| Compound | Symmetry | System | Theory | Remark | Result | experimental value |
|---|---|---|---|---|---|---|
| YScAl2N4(11-20) surface | R-3m | 6.2-Å-thick slab | MACE-MPA-0+D3(BJ) (machine-learned potential) | - | surface energy per unit area 2.2 J/m² | - |
| VBr3 (vanadium(III) bromide) | - | free-standing 2D crystal | WC | - | magnetic moment per atom 0.5 μB per atom | - |
| CoNiSi2(1 1 0) surface | Pmm2 | 4.4-Å-thick slab | PBE | - | magnetic moment per atom 0.0 μB per atom | - |
| Cu2O (copper(I) oxide) | Pn-3m | (1 1 1)-oriented surface, 9.8-Å-thick slab | MACE-MPA-0+D3(BJ) (machine-learned potential) | - | surface energy per unit area 1.2 J/m² | - |
| zinc blende aluminum antimonide | - | - | r²SCAN | - | volume 30 Å³ per atom | volume = 28.86 Å³/atom (diffraction) |
| Ba2YNbO6 | Fm-3m | (110) surface, 9.0 Å film | r²SCAN | - | surface energy per unit area 1.4 J/m² | - |
| CoCuFe4O8 | F-43m | - | PBEsol | - | ρ_calc 6.072 g cm⁻³; average nearest-neighbour interatomic distance 1.900 angstrom; unit-cell parameter a 8.033 angstrom; average bond length from Cu to its 4 closest atoms 1.932 angstrom; average bond length from Co to its 4 closest atoms 1.879 angstrom | - |
| fluorite-type AuIn2 | - | - | r²SCAN | - | volume 24 Å³ per atom | volume = 22.91 Å³/atom (diffraction) |
| WMoSTe3 | P3m1 | neutral Mo vacancy, 24-atom cell, from the pure elements | PBE | doubtful: it includes the strain energy of another functional's geometry | defect formation enthalpy ΔHf 2.5 eV | - |
| TaMo2N3 | R32 | - | PBE | - | E_f -0.8 eV/atom | - |
| TlInI2 | - | free-standing 2D crystal | LDA | - | ΔE_mix vs. isostructural 2D InI and 2D TlI 0.291 meV per atom | - |
| ZrTiNbN3 | Imm2 | (010) surface, 6.6 Å film | PBEsol | - | N(E) within ~0.2 eV of EF 0.405 states/eV per atom | - |
| Mg2SSe | R-3m | neutral Mg vacancy, 28-atom cell | r²SCAN | doubtful | net magnetic moment of the simulation cell (spin only) 0.249 μB; maximum atom-resolved spin moment 0.035 μB | - |
| delta-titanium mononitride(1 1 0) surface | - | 8.9-Å-thick slab | PBEsol | - | surface energy per unit area 2.9 J/m² | - |
| ordered Cd0.75Zn0.25S | P-43m | - | LDA | - | volume 22 Å³ per atom | - |
| body-centered cubic niobium metal | - | - | PBE | - | N(E) within ~0.2 eV of EF 1.473 states/eV per atom; mean Fermi speed 5.753 10⁵ m/s | - |
| WMo2S2Se4 | - | neutral W_Se center (next to 1 Mo and 2 W) in a sheet, simulation box of 27 atoms | LDA | doubtful | work function 4.2 eV | - |
| body-centered cubic molybdenum | - | Fe_Mo center, substituted fraction x = 1/32 | PBEsol | - | N(E) within ~0.4 eV of EF 0.665 states/eV per atom; near-EF spin polarization 3.82 %; net magnetic moment of the simulation cell (spin only) 2.894 μB; maximum atom-resolved spin moment 2.372 μB | - |
| LiAgTa2O6 | R3 | neutral v_Ag center, pure-element reservoirs, 40-atom supercell | SevenNet-0 (machine-learned potential) | - | defect formation enthalpy ΔHf -0.3 eV | - |
| InGa2AlO6 | Cm | neutral Al-on-Ga antisite (4-fold site), 30-atom cell | PBE | - | computed largest energy gap near the Fermi level 1.702 eV; computed energy separation between the highest filled and lowest empty states 1.702 eV | - |
| CoNiSe4 | P2/m | - | PBEsol | - | N(E) within ~0.2 eV of EF 0.607 states/eV per atom; shear modulus (VRH average) 47.25 GPa; VRH-averaged elastic modulus E 125.2 GPa | - |
| Co2AgCu4(1 0 0) surface | C2/m | 15.8-Å-thick slab | PBE | - | surface energy per unit area 1.7 J/m² | - |
| Sn4Ge3(0 0 1) surface | C2/m | 6.1-Å-thick slab | r²SCAN | - | computed band-gap energy 0.0 eV | - |
| ilmenite-type lithium tantalate(0001) surface | - | 19.3-Å-thick slab | PBE | - | computed band-gap energy 4.5 eV | bulk LiTaO3 (R3c): band gap = 4.8 eV |